How well do first-principles methods describe ErSeF (Pnma)?

Volume. Calculations give 20.57 Å³/atom with r²SCAN. Experiment gives 21.06 Å³/atom (diffraction).